- HfZrTiSiO8 (I-4m2): MACE-MPA-0 (machine-learned potential) shear modulus (Hill average) 68.69 GPa, Young's modulus (Hill average) 184.8 GPa, elastic constant C11 338.5 GPa, elastic constant C12 75.35 GPa, elastic constant C13 140.1 GPa, elastic constant C33 432.2 GPa
- tetragonal BaO2 (I4/mmm), (001) surface, 10.3 Å film: PBE ionization potential 4.41 eV
- Hf4CN (Cmmm, no. 65), (010) facet, film 11.4 angstroms in thickness: LDA work function 3.00 eV
- rutile titanium dioxide, neutral interstitial H atom (H(i)), supercell of 24 atoms: PBEsol (remark: doubtful) net spin moment of the cell 0.348 μB, largest spin moment on one atom 0.054 μB
- Zn3MgO4 (R3m, no. 160), (11-20) facet, film 6.4 angstroms in thickness: HSEsol ionization potential 6.83 eV
- SnZrHf2O8 (Cm, no. 8): r2SCAN shear modulus (Hill average) 46.84 GPa, Young's modulus (Hill average) 129.7 GPa, energy of mixing from HfZrO4 and HfSnO4 in the C2/m structure 4.287 meV/atom, Poisson's ratio (Hill average) 0.384, longitudinal speed of sound in a polycrystal 6.027 km/s, transverse speed of sound in a polycrystal 2.615 km/s
- AlMoB MAB phase, (001) facet, film 4.6 angstroms in thickness: r2SCAN density of states within about 0.2 eV of the Fermi level 0.610 states/eV per atom
- cubic cadmium telluride, (110) facet, film 7.0 angstroms in thickness: HSE06@PBE electron affinity 3.58 eV [measured: CdTe (F-43m): electron affinity 4.28 eV]
- GaInAsSb (P3m1, no. 156), (11-20) facet, film 8.6 angstroms in thickness: PBEsol computed smallest direct gap 0.977 eV
- In2Al2BP5 (Cm, no. 8), (010) facet, film 3.8 angstroms in thickness: PBE computed smallest direct gap 1.886 eV
- Sn2SSe (Pmc2_1, no. 26), two-dimensional structure, 2-layer: PBE0@PBE computed smallest direct gap 2.304 eV
- ScLaSb (I4/mmm, no. 139), neutral missing Sb atom (VSb), 30-atom cell, chemical potentials of the pure elements: PET-MAD-S 1.6 (machine-learned potential) formation energy 4.27 eV
- bismuth tellurochloride (P6_3mc, no. 186), two-dimensional structure, 2-layer: PBE+D3(BJ) (remark: doubtful) electron affinity 5.78 eV
- InGaAlAs3 (P3m1), (11-20) surface, 6.1 Å film: HSE06@PBE computed band gap 0.87 eV
- La3Al11 (Immm), Hf substituting for La (site 1 of 2), 16.7% Hf: r2SCAN lattice constant a 4.452 Å, lattice constant b 9.875 Å, lattice constant c 12.91 Å, mean distance from the doped site to its 16 nearest neighbours 3.341 Å, change in volume per atom -3.109 %
- chalcopyrite-type zinc tin antimonide, (110) facet, film 4.5 angstroms in thickness: PBEsol surface energy 0.47 J/m²
- SnSSe (C2/m, no. 12), two-dimensional structure, 1-layer: LDA formation energy -0.35 eV per atom
- Zr2SrBaO6 (I-42m, no. 121): PBEsol volume 14.2 Å³ per atom
- Al4CuTi (I-4m2, no. 119), neutral interstitial N atom (N(i)), supercell of 24 atoms: LDA density of states within about 0.4 eV of the Fermi level 0.425 states/eV per atom
- SnCa (Cmcm, no. 63): PBEsol formation energy -0.71 eV per atom [measured: formation enthalpy -38 kcal/mol (298 K)]
- CuCa2O2Br2, two-dimensional structure: r²SCAN+SOC (remark: doubtful) density of states within about 0.4 eV of the Fermi level 0.111 states/eV per atom
- GaIn3Zn2Te8 (C2, no. 5): PBEsol formation energy -0.32 eV per atom
- MoWS2Se2 (P3m1, no. 156): HSE06 computed widest gap near the Fermi level 1.172 eV, computed gap between filled and empty levels 1.172 eV [measured: MoWS2Se2 (alloy, P63/mmc): optical gap 1.74 eV (nanostructure, UV-Vis absorbance)]
- calcium magnesium silicide (Pnma, no. 62), (010) facet, film 8.8 angstroms in thickness: HSE06 computed smallest direct gap 0.736 eV [measured: bulk CaMgSi (Pnma): band gap 0.26 eV (photoemission)]